Calculated properties

Crystal  Symmetry  Case  Theory  Remark  Result  measured
Cu  Fm-3m  -  PBE  -  average volume per atom 11.9 Å³ per atom  volume = 11.50 Å³/atom (diffraction)
HfSeS  P-3m1  under biaxial strain of +3% in the (0001) plane  LDA  -  electron effective mass m* 0.53 m₀  -
Mn₈Fe₄B  Fd-3m  -  PBE  -  average volume per atom 12.0 Å³ per atom  -
SiO₂  P6₂22  under biaxial strain of -2% in the (11-20) plane  PBE  -  calculated band gap 5.53 eV  unstrained SiO2 (quartz, P3121): band gap = 9.0 eV (approximate)
ordered InSe₀.₅S₀.₅  -  two-dimensional crystal  HSE06@PBE  -  calculated band gap 2.27 eV  -
LaNi₅  P6/mmm  using the LaZn₅ cell parameters  PBE  -  density of states within about 0.2 eV of the Fermi energy 1.195 states/eV per atom; electron spin polarization in an energy window around E_F -60.33 %; maximum spin magnetic moment on a single atom 0.452 Bohr magnetons  -
GeHf₃O₈  Cmcm  -  PW91  doubtful: it includes the strain energy of another functional's geometry  energy relative to the ordered Pmmm structure -4.603 meV/atom  -
GeSSe  P2₁/m  -  PBE+D3(BJ)  -  heat of formation -0.24 eV atom⁻¹  -
SnSi₅C₆  P3m1  +0.8% strain applied along the [0001] axis  MACE-MPA-0+D3(BJ) (machine-learned potential)  -  average volume per atom 11.3 Å³ per atom  -
ordered Ge₀.₂₅Si₀.₇₅O₂  C2  -  PBEsol  -  harmonic mean of the directional hole effective masses 2.408 m₀  -
AuI  P6₃mc  -  PBEsol  without LO-TO splitting  top zone-centre optical mode 128 cm⁻¹  -
YScInN3  I4mm  +2% biaxial strain in the (100) plane  PET-OMAD-S (machine-learned potential)  without LO-TO splitting  top zone-centre optical mode 555 cm⁻¹  -
PdTaNbSe6  Cm  -  r2SCAN+rVV10  -  density of states within about 0.2 eV of the Fermi energy 0.140 states/eV per atom  -
GeSiC  Imm2  -  PET-OMat-S (machine-learned potential)  -  average volume per atom 14.5 Å³ per atom  -
CoNi₂Cu₂  R3m  under biaxial strain of -1% in the (0001) plane  PBEsol  -  magnetic moment per atom 0.43 μB per atom  -
ordered K₀.₆Na₀.₄Cl  Immm  +0.5% strain applied along the [010] axis  PBE  -  average volume per atom 29.0 Å³ per atom  -
LiNbO3-type ZnGeO₃  R3c  under biaxial strain of +2% in the (10-10) plane  PET-OMat-S+D3(BJ) (machine-learned potential)  -  average volume per atom 10.0 Å³ per atom  -
MoN  P6₃/mmc  -2.4% biaxial strain in (0001), no Poisson relaxation  r2SCAN  without LO-TO splitting  top zone-centre optical mode 661 cm⁻¹  -
NdVO₃  Pm-3m  P = 4.5 GPa  PBEsol  -  unit cell dimension a 3.778 angstrom; ρ_calc 7.489 g/cc; mean NN distance 2.045 angstrom; shortest Nd–neighbor distance in the first coordination shell 2.671 angstrom; maximum first-shell Nd–neighbour separation r_max 2.671 angstrom; change in cell volume -2.020 %  NdVO3 (Pm-3m) at ambient pressure: a = 3.89 Å (diffraction); NdVO3 (perovskite, Pnma) at ambient pressure: density = 6.868 g/cm³ (from unit-cell volume)
CSi₇  R3  -  PBE  -  ρ_calc 2.715 g/cc; mean NN distance 2.093 angstrom; unit cell dimension a 8.829 angstrom; c lattice constant 5.669 angstrom; ⟨d⟩ from the C site to its 4 NNs 1.978 angstrom  -
ordered MgZr₀.₅Ti₀.₅O₃  I4/m  -  HSE06  -  calculated band gap 4.01 eV  -
wurtzite MgO  P6₃mc  -  SevenNet-0 (machine-learned potential)  -  average volume per atom 12.2 Å³ per atom  MgO (Fm-3m): volume = 9.34 Å³/atom (diffraction)
ordered Cd₀.₅Zn₀.₅Se  P-4m2  under biaxial strain of +2% in the (001) plane  r2SCAN  -  ε_zz (z normal to the (001) plane) -2.633 %  -
Bi-IV  Cmce  -  r2SCAN  doubtful: it includes the strain energy of another functional's geometry  ΔE relative to C2/m 64.97 meV/atom  -